PBEsol gives Hf2 N2 Se1 [P6_3/mmc] a theoretical direct gap Eg,dir of 1.770 eV.
HSE06 gives the (1 0 0) face of Ge1 Hg1 K2 Se4 [I-42m] (15.9 Å film) a theoretical direct gap Eg,dir of 2.643 eV.
When bulk Bi2 Se1 Te2 (R-3m) is measured, the band gap is 0.3 eV. HSE06 gives the (0 1 0) face of Bi2 Se1 Te2 [P2_1/m] (8.7 Å film) a theoretical direct gap Eg,dir of 1.215 eV.
HSE06 gives the (11-20) surface of Cd2Zn3Se5 [R3m] (4.1 Å film) a theoretical direct gap Eg,dir of 3.091 eV.
r2SCAN gives the (1 0 0) face of Ag2 Cl3 Na1 [I4/mmm] (9.7 Å film) a theoretical direct gap Eg,dir of 2.072 eV.
HSEsol gives a sheet of GaAlS3 [Cmc21] (2 layers) a theoretical direct gap Eg,dir of 3.883 eV and a harmonic mean of the directional hole effective masses of 1.681 m0.
SCAN+rVV10 predicts that the (1 0 0) face of As1 Fr1 Na2 S4 [I-42m] (3.6 Å film) has a theoretical direct gap Eg,dir of 2.455 eV.
In the lab, bulk Ag1 P1 Rb2 S4 (P-1) shows a band gap of 2.6 eV (298 K, diffuse reflectance). HSEsol predicts that the (0 0 1) face of Ag1 P1 Rb2 S4 [P-1] (10.1 Å film) has a theoretical direct gap Eg,dir of 3.424 eV.
HSE12s+SOC gives the (100) surface of NaAuSe2 [P21/c] (13.6 Å film) a theoretical direct gap Eg,dir of 1.528 eV.
In the lab, bulk CuInS2 (chalcopyrite, I-42d) shows a band gap of 1.5 eV (298 K). N12 gives the (010) surface of CuInS2 [Pnma] (9.5 Å film) a theoretical direct gap Eg,dir of 0.593 eV.
HSE06 predicts that Ba2HgSb2 [Cmc21] has a theoretical direct gap Eg,dir of 0.517 eV.
r2SCAN gives the (10-11) face of F3 K1 Sn1 [R-3] (10.7 Å film) a theoretical direct gap Eg,dir of 4.130 eV.
As measured, bulk AgAlSe2 (I-42d) has a band gap of 2.55 eV. HSE12 predicts that the (10-10) surface of AgAlSe2 [R-3m] (6.4 Å film) has a theoretical direct gap Eg,dir of 0.996 eV.
PBEsol gives S3 Sn1 Sr1 [R-3] a theoretical direct gap Eg,dir of 1.733 eV.
TASK gives the (100) surface of LiSbS [P21/m] (8.8 Å film) a theoretical direct gap Eg,dir of 1.107 eV.
N12-SX predicts that Al1 As6 In5 [P31m] has a theoretical direct gap Eg,dir of 0.905 eV.